| Compound | Symmetry | measured | Functional | Result |
|---|---|---|---|---|
| C2H12N2O7P2 | P-1 | - | r2SCAN+rVV10 shifted to the HSE06 gap | static refractive index n(0) 1.54; high-frequency dielectric constant 2.37; RI at 589 nm 1.55; long-wavelength Δn 0.033; birefringence at 589 nm 0.034; Abbe number 86 |
| CsRbNaBi | No. 186 | - | r2SCAN+rVV10 shifted to the HSE06 gap | static refractive index n(0) 2.80; high-frequency dielectric constant 7.84; RI at 589 nm 3.11; long-wavelength Δn 0.182; birefringence at 589 nm 0.227; direct-transition absorption onset at α = 1 × 10⁴ cm⁻¹ 0.75 eV |
| SrFeF4 | I4/mcm | - | r2SCAN+U shifted to the HSE06 gap | static refractive index n(0) 1.50; high-frequency dielectric constant 2.26; RI at 589 nm 1.51; long-wavelength Δn 0.016; birefringence at 589 nm 0.018; Abbe number 67 |
| NaAcTe2O8 | No. 82 | - | r2SCAN shifted to the HSE06 gap | static refractive index n(0) 1.85; high-frequency dielectric constant 3.41; RI at 589 nm 1.88; long-wavelength Δn 0.026; birefringence at 589 nm 0.026; Abbe number 32 |
| K3BiS3 | No. 198 | - | r2SCAN shifted to the HSE06 gap + SOC | static refractive index n(0) 2.13; high-frequency dielectric constant 4.52; RI at 589 nm 2.28; Abbe number 7.9; direct-transition absorption onset at α = 1 × 10⁴ cm⁻¹ 3.04 eV; calculated absorption threshold measured from the band-gap energy 0.01 eV |
| zinc phosphide | No. 206 | Zn3P2 (P42/nmc): refractive index 3.3 (near-infrared optical measurement) | r2SCAN shifted to the HSE06 gap | static refractive index n(0) 3.32; high-frequency dielectric constant 11.0; RI at 589 nm 4.09; direct-transition absorption onset at α = 1 × 10⁴ cm⁻¹ 2.07 eV; calculated absorption threshold measured from the band-gap energy 0.95 eV; direct-transition absorption onset at α = 10 × 10⁴ cm⁻¹ 2.38 eV |
| Sr2GeS4 | No. 11 | - | r2SCAN+rVV10 shifted to the HSE06 gap | static refractive index n(0) 2.19; high-frequency dielectric constant 4.81; RI at 589 nm 2.28; long-wavelength Δn 0.044; birefringence at 589 nm 0.043; Abbe number 20 |
| BaCu2V2O8 | P-1 | - | r2SCAN shifted to the HSE06 gap | static refractive index n(0) 2.05; high-frequency dielectric constant 4.21; RI at 589 nm 2.11; long-wavelength Δn 0.106; birefringence at 589 nm 0.113; Abbe number 23 |
| Fr4HgP2 | No. 166 | - | r2SCAN+rVV10 shifted to the HSE06 gap | static refractive index n(0) 2.43; high-frequency dielectric constant 5.90; RI at 589 nm 3.16; long-wavelength Δn 0.361; birefringence at 589 nm 0.417; direct-transition absorption onset at α = 1 × 10⁴ cm⁻¹ 2.05 eV |
| Tl2OsI2Br4 | No. 12 | - | r2SCAN+rVV10 shifted to the HSE06 gap | static refractive index n(0) 2.58; high-frequency dielectric constant 6.68; RI at 589 nm 2.92; long-wavelength Δn 0.052; birefringence at 589 nm 0.353; direct-transition absorption onset at α = 1 × 10⁴ cm⁻¹ 1.24 eV |
| HgInPSe | No. 160 | - | r2SCAN+rVV10 shifted to the HSE06 gap | static refractive index n(0) 3.16; high-frequency dielectric constant 9.97; RI at 589 nm 3.34; long-wavelength Δn 0.088; birefringence at 589 nm 0.192; direct-transition absorption onset at α = 1 × 10⁴ cm⁻¹ 0.69 eV |
| Si(SeO3)2 | No. 14 | - | r2SCAN shifted to the HSE06 gap | static refractive index n(0) 1.82; high-frequency dielectric constant 3.30; RI at 589 nm 1.84; long-wavelength Δn 0.087; birefringence at 589 nm 0.093; Abbe number 43 |
| EuYF5 | C2/c | - | r2SCAN shifted to the HSE06 gap | static refractive index n(0) 1.58; high-frequency dielectric constant 2.51; RI at 589 nm 1.60; long-wavelength Δn 0.014; birefringence at 589 nm 0.015; Abbe number 39 |
| vanadium oxydibromide | No. 71 | - | r2SCAN+U+rVV10 shifted to the HSE06 gap | static refractive index n(0) 2.82; high-frequency dielectric constant 7.96; RI at 589 nm 3.24; long-wavelength Δn 0.886; birefringence at 589 nm 1.844; direct-transition absorption onset at α = 1 × 10⁴ cm⁻¹ 1.10 eV |
| TiIrCuSn | No. 216 | - | r2SCAN shifted to the HSE06 gap | static refractive index n(0) 4.67; high-frequency dielectric constant 21.8; RI at 589 nm 5.94; direct-transition absorption onset at α = 1 × 10⁴ cm⁻¹ 1.49 eV; calculated absorption threshold measured from the band-gap energy 0.66 eV; direct-transition absorption onset at α = 10 × 10⁴ cm⁻¹ 1.60 eV |
| Li9CrN5 | No. 2 | - | r2SCAN shifted to the HSE06 gap | static refractive index n(0) 2.32; high-frequency dielectric constant 5.40; RI at 589 nm 2.60; long-wavelength Δn 0.027; birefringence at 589 nm 0.062; direct-transition absorption onset at α = 1 × 10⁴ cm⁻¹ 2.29 eV |
| PbMn3Br8 | No. 166 | - | r2SCAN+U+rVV10 shifted to the HSE06 gap | static refractive index n(0) 2.02; high-frequency dielectric constant 4.07; RI at 589 nm 2.08; long-wavelength Δn 0.075; birefringence at 589 nm 0.086; Abbe number 23 |
| Na3Nd2AcTe6 | No. 12 | - | r2SCAN+rVV10 shifted to the HSE06 gap | static refractive index n(0) 2.58; high-frequency dielectric constant 6.67; RI at 589 nm 2.92; long-wavelength Δn 0.136; birefringence at 589 nm 0.226; direct-transition absorption onset at α = 1 × 10⁴ cm⁻¹ 2.73 eV |
| Cs4KI5 | I4/mmm | - | r2SCAN+rVV10 shifted to the HSE06 gap | static refractive index n(0) 1.70; high-frequency dielectric constant 2.89; RI at 589 nm 1.74; long-wavelength Δn 0.000; birefringence at 589 nm 0.000; Abbe number 27 |
| Li4Tb3SbS8 | No. 166 | - | r2SCAN shifted to the HSE06 gap | static refractive index n(0) 2.56; high-frequency dielectric constant 6.54; RI at 589 nm 2.76; long-wavelength Δn 0.153; birefringence at 589 nm 0.213; direct-transition absorption onset at α = 1 × 10⁴ cm⁻¹ 3.25 eV |
| K2UO4 | Pbam | - | r2SCAN shifted to the HSE06 gap | static refractive index n(0) 1.82; high-frequency dielectric constant 3.31; RI at 589 nm 1.86; long-wavelength Δn 0.174; birefringence at 589 nm 0.200; Abbe number 30 |
| Cu2ZnB2O6 | No. 14 | - | r2SCAN shifted to the HSE06 gap | static refractive index n(0) 1.83; high-frequency dielectric constant 3.35; RI at 589 nm 1.87; long-wavelength Δn 0.244; birefringence at 589 nm 0.275; Abbe number 29 |
| KBiCu2F8 | No. 97 | - | r2SCAN shifted to the HSE06 gap | static refractive index n(0) 1.58; high-frequency dielectric constant 2.50; RI at 589 nm 1.60; long-wavelength Δn 0.031; birefringence at 589 nm 0.035; Abbe number 49 |
| Ag5In2F12 | No. 12 | - | r2SCAN shifted to the HSE06 gap | static refractive index n(0) 1.81; high-frequency dielectric constant 3.28; RI at 589 nm 2.01; long-wavelength Δn 0.182; birefringence at 589 nm 0.632; direct-transition absorption onset at α = 1 × 10⁴ cm⁻¹ 1.73 eV |